Calculated properties

Within PBEsol, Nb_Mo (next to 2 V and 6 W) in orthorhombic VW₅Mo₆ [Immm] (1 out of 12) (remark: doubtful: it relaxed to a cell whose proportions differ from the given one's by over 8%) is found to have a substitutional energy of -0.1 eV. The (001) surface of wolframite-type MgWO4 [P2/c] (9.9 Å film) was studied in PBE0@PBE, where its theoretical band gap equals 5.7 eV. Measurements on bulk MgWO4 (wolframite, monoclinic, P2/c) find a band gap of 4.06 eV. Within PBEsol, monoclinic Co₂Ni₃PtCu₈ [C2] is found to have a D_calc of 10.47 g/cm³, an average nearest-neighbor distance of 2.449 Å, a cell parameter a of 4.390 Å, a b of 17.53 Å, a lattice parameter c of 4.389 Å and a ∠(a, c) of the conventional cell of 110.4 degrees. Within HSE06+D3(BJ), Mo2VSnS8 [Imm2] (remark: doubtful: it includes the strain energy of another functional's geometry) is found to have an enthalpy of formation of -0.8 eV per atom. Within rev-vdW-DF2, Sn_Pb in monoclinic Rb₂ThPbS₄ [P2/m] (1 out of 4) (remark: doubtful: it includes the strain energy of another functional's geometry) is found to have a substitutional energy of 0.3 eV. Within PBEsol, tetragonal LaRuNAs (100) [P4/nmm] (film thickness 6.1 Å) is found to have a surface formation energy of 1.5 J/m^2. A neutral In vacancy (site 1 of 2) in NaIn2BiI6 [R3] (30-atom cell, from the pure elements) was studied in r2SCAN, where its formation energy E_f equals 1.1 eV. Within HSE06, trigonal Sr₂YS₃ [P3̄m1] (remark: doubtful: it includes the strain energy of another functional's geometry) is found to have an enthalpy of formation of -2.3 eV per atom. Within r2SCAN, neutral Oᵢ in orthorhombic Mo₅RuAgAl [Pmm2] (supercell size: 32 atoms) is found to have a largest atomic shift in the host crystal of 0.223 Å. Within HISS, the (100) surface of Sn4PSe3 [I4/mmm] (11.6 Å film) (remark: doubtful: it includes the strain energy of another functional's geometry) is found to have a surface formation energy of 0.2 J/m^2. monoclinic Ba₃Ag₄In₂ [C2/m] was studied in r2SCAN, where its D_calc equals 6.451 g/cm³, its average nearest-neighbor distance equals 3.056 Å, its cell parameter a equals 12.33 Å, its b equals 4.986 Å, its lattice parameter c equals 9.649 Å and its ∠(a, c) of the conventional cell equals 111.4 degrees. Ge_C (site 7 of 7) in rhombohedral TaSi₆C₇ [R3m] (x_Ge = 3.57%) was studied in SOGGA11, where its average DOS within approximately ±0.4 eV of the Fermi level equals 0.174 states/eV per atom. tetragonal PdAg₂ (001) [I4/mmm] (film thickness 5.9 Å) was studied in WC, where its workfunction equals 4.3 eV. tetragonal Mg₂PdSn₂ (001) [I4₁/amd] (film thickness 4.9 Å) was studied in N12 (remark: doubtful), where its average DOS within approximately ±0.2 eV of the Fermi level equals 0.572 states/eV per atom. Cs substituting for Ra in RaAl2Te4 [I422] (1 in 4) was studied in r²SCAN+rVV10, where its substitutional energy equals 2.7 eV. Within CAM-B3LYP, cubic Ag₄TeO₄S [P2₁3] is found to have a theoretical largest Eg near the Fermi energy of 4.705 eV and a theoretical HOMO-LUMO gap of 4.705 eV.